Formula	Symmetry	Case	expt.	Method	Remark	Result
TaPt3Ni	C2/c	(001) surface, 6.7 Å film	-	HSE12s	-	density of states within about 0.2 eV of the Fermi energy 0.413 states/eV per atom
MgMnGe	P4/nmm	(100) surface, 9.6 Å film	-	r2SCAN+rVV10	-	net spin moment 1.06 μ_B/atom
Co2Pt2Cu3	C2/m	-	-	DFT-r2SCAN	-	closest atom–atom distance 2.542 Å
SrNi₆P₂	P4/mmm, #123	point defect Niᵢ⁰, cell size N_atoms = 36	-	DFT-r2SCAN	-	density of states within about 0.4 eV of the Fermi energy 0.889 states/eV per atom; spin polarisation near the Fermi level -27.45 %; maximum local spin moment 0.867 μ_B
WMoPt4	P4/mmm	(110) surface, 5.8 Å film	-	DFT-HSE06	-	density of states within about 0.2 eV of the Fermi energy 0.674 states/eV per atom
Fr₄OCl₂	-	(100)-oriented film, ~14 Å thick, indexed on the ordered crystal's axes, outermost Fr replaced by Rb	-	optPBE-vdW	-	conduction band minimum below the vacuum level 2.27 eV
BaSb2B2O7	R32	Hf substituting for Sb, 1 in 8	-	DFT-r2SCAN	doubtful	ΔE_sub -2.53 eV
Y₃Sc₂InN₆	Cm, #8	point defect La_Y (site 2 of 3), 1 in every 6 substituted	-	GW (G₀W₀@PBE)	-	theoretical width of the largest electronic gap close to EF 1.210 eV; theoretical HOMO-LUMO energy gap ΔEHL 1.210 eV
Li2O	Pnma	(001) surface, 14.6 Å film	bulk Li2O (Fm-3m): optical gap = 6.6 eV (optical absorption)	DFT-PBEsol	-	theoretical band gap Eg 2.76 eV
Na₂GeS₃	P2₁/c, #14	-	-	DFT-HSE06	-	theoretical width of the largest electronic gap close to EF 3.657 eV; theoretical HOMO-LUMO energy gap ΔEHL 3.657 eV
Mg3Y3PtCuZn	P3	neutral Mg interstitial, 27-atom cell, from the pure elements	-	DFT-PBEsol	-	energy of formation 2.05 eV
YSc2InN4	C2/m	Cd substituting for Y, 1 in 4	-	DFT-r2SCAN	-	lattice parameter a 10.39 Å; length of lattice vector b 4.629 Å; unit-cell edge length c 9.240 Å; doped-site bond distance d_avg, averaged over the 6 nearest neighbours 2.382 Å; per-atom volume change ΔV/V0 -0.852 %
Mg₃Pd₁₂Ag	P4/mmm, #123	point defect Vac_Mg⁰ (site 1 of 2), cell size N_atoms = 32	-	OFR2	-	density of states within about 0.4 eV of the Fermi energy 0.915 states/eV per atom
NbVN₂	P6̄m2, #187	-	-	DFT-HSE06	-	density of states within about 0.4 eV of the Fermi energy 0.197 states/eV per atom
ordered Cu₂ZnSi₀.₅Ge₀.₅Se₄	Amm2, #38	-	-	PET-OMAD-S+D3(BJ) (machine-learned potential)	-	formation energy from the elements -0.30 eV/atom
Zr₃Zn₃N	Fd3̄m, #227	-	-	TM	-	density of states within about 0.4 eV of the Fermi energy 0.645 states/eV per atom
MgRhCoSi	F-43m	neutral Mg-on-Co antisite, 32-atom cell	-	MS-B86bl	-	density of states within about 0.4 eV of the Fermi energy 0.404 states/eV per atom
Ta₅Ti₃C₈	C222, #21	point defect Nb_Ti (site 2 of 2), 1 in every 6 substituted	-	DFT-PBEsol	-	ΔE_sub 0.84 eV
LaGe₃	R3̄m, #166	-	-	DFT-PBEsol	-	density of states within about 0.4 eV of the Fermi energy 0.423 states/eV per atom
ordered In₀.₆Al₀.₄P₀.₆As₀.₄	Imm2, #44	point defect Vac_Al⁰ (next to 2 As and 2 P), cell size N_atoms = 30	-	HLE17	-	theoretical width of the largest electronic gap close to EF 1.043 eV; theoretical HOMO-LUMO energy gap ΔEHL 0.000 eV
Cu2HgSnS2Te2	Fmm2	Zn substituting for Hg, 1 in 4	-	AM05	-	density of states within about 0.4 eV of the Fermi energy 0.156 states/eV per atom
MoPd5	Cmmm	(010) surface, 17.4 Å film	-	DFT-PBEsol	-	specific surface energy 1.69 J m-2
CdZn5Te6	P-4m2	-	-	mBJ	-	theoretical width of the largest electronic gap close to EF 2.235 eV; theoretical HOMO-LUMO energy gap ΔEHL 2.235 eV
CoSb₂O₃Br₂	-	point defect Pb_Sb in a sheet, 25% Pb doping	-	DFT-r2SCAN	not the ground state	theoretical width of the largest electronic gap close to EF 0.809 eV; theoretical HOMO-LUMO energy gap ΔEHL 0.000 eV